Simulation summary

crystal & space group & case & method & remark & result & experiment \\
\hline
Ca$_2$Cu$_2$SbAs & Imma, orthorhombic & - & DFT (LDA) & - & volume 19.9 Å³/atom & - \\
HgHCl & P1 & - & HSE06+D3(BJ) & - & volume 22.6 Å³/atom & - \\
calcium magnesium mercury fluoride (CaMgHgF$_6$) & Imm2, orthorhombic & - & TM & - & calculated band gap 2.97 eV & - \\
titanium tin selenide (TiSn$_2$Se$_6$) & R$\bar{3}$, rhombohedral & - & mBEEF & doubtful: it includes the strain energy of another functional's geometry & formation energy -0.48 eV/atom & - \\
PbCd2SeTe2 & Cm & +0.75% uniaxial strain along [010] & DFT-HSE06 & - & calculated band gap 1.77 eV & - \\
Ag2CuTaTe4 & P-42m & - & DFT-r2SCAN & - & volume 30.9 Å³/atom & - \\
yttrium copper selenide (YCuSe$_2$) & P3m1, trigonal & - & DFT (LDA) & - & volume 21.5 Å³/atom & - \\
hafnium selenide (HfSe) & I4$_1$md, tetragonal & - & LAK & - & volume 19.8 Å³/atom & - \\
PdSi2 & I4/mcm & - & DFT-r2SCAN & without LO-TO splitting & highest zone-center phonon 379 cm-1 & - \\
copper cadmium gallium selenide (CuCd$_2$GaSe$_4$) & I$\bar{4}$, tetragonal & -3.6% biaxial strain in the (110) plane & DFT-r2SCAN & - & lowest optical phonon at the zone centre (negative if imaginary) 42.78 cm⁻¹ & - \\
Al$_2$BP$_3$ & I$\bar{4}$m2, tetragonal & +4.5% shear strain between [001] and [110] & r²SCANh & - & calculated smallest direct gap 1.839 eV & - \\
cadmium mercury zinc sulfide (Cd$_2$HgZn$_3$S$_6$) & P3m1, trigonal & -2% biaxial strain in the (10-10) plane & DFT-PBEsol & - & volume 21.5 Å³/atom & - \\
Cu2ZnCl4 & P-42m & - & MS-B86bl & - & formation energy -0.56 eV/atom & - \\
Fe (iron) & Fm$\bar{3}$m, cubic & - & DFT (LDA) & doubtful & density of states within about 0.4 eV of the Fermi level 1.589 states/eV per atom; shear modulus (Hill average) 198.8 GPa; Young's modulus (Hill average) 500.1 GPa; elastic constant C11 506.1 GPa; elastic constant C12 263.4 GPa; elastic constant C44 276.8 GPa & Fe (Im-3m): shear modulus 83 GPa (298 K), Young's modulus 211.9 GPa (single crystal, resonant ultrasound at room temperature) \\
EuAgSF & P4/nmm, tetragonal & - & HSE12s & - & lowest optical phonon at the zone centre (negative if imaginary) 41.12 cm⁻¹ & - \\
cadmium indium palladium silicide (CdInPd$_3$Si) & R3m, rhombohedral & - & revTPSS & - & density of states within about 0.4 eV of the Fermi level 0.415 states/eV per atom & - \\
Cd2HgZnTe4 & P3m1 & +2.25% shear strain between [0001] and [11-20] & DFT (LDA) & - & energy relative to the unstrained cell 0.690 meV/atom; shear stress 0.306 GPa & - \\
double perovskite Sr2AlTaO6 & Fm-3m & +1.2% uniaxial strain along [001] & DFT-HSE06 & - & lowest optical phonon at the zone centre (negative if imaginary) 10.86 cm⁻¹ & - \\
Hf$_2$SnTe$_3$H$_6$ & Cm, monoclinic & - & DFT (LDA) & - & density of states within about 0.4 eV of the Fermi level 0.337 states/eV per atom & - \\
Ba$_3$Sb$_2$O$_8$ & R$\bar{3}$m, rhombohedral & - & r²SCAN+rVV10 & - & volume 17.2 Å³/atom & - \\
zirconium indium carbide (Zr$_2$InC) & R3m, rhombohedral & - & PET-OMAD-S (machine-learned potential) & - & volume 17.9 Å³/atom & - \\
Ca$_3$SiO & Imma, orthorhombic & - & PET-MAD-S 1.6 (machine-learned potential) & - & volume 20.7 Å³/atom & Ca3SiO (Pnma): volume 20.98 Å³/atom (diffraction) \\
YBaCuFeO$_5$ & P4mm, tetragonal & +1% uniaxial strain along [001] & PET-OMat-S (machine-learned potential) & not the ground state; without LO-TO splitting & highest zone-center phonon 599 cm-1 & unstrained YBaCuFeO5 (alloy, P4/mmm): highest zone-centre phonon 675 cm⁻¹ (300 K, Raman) \\
Mo3Cr5 & P4/mmm & - & LAK & doubtful: it includes the strain energy of another functional's geometry & formation energy 0.46 eV/atom & - \\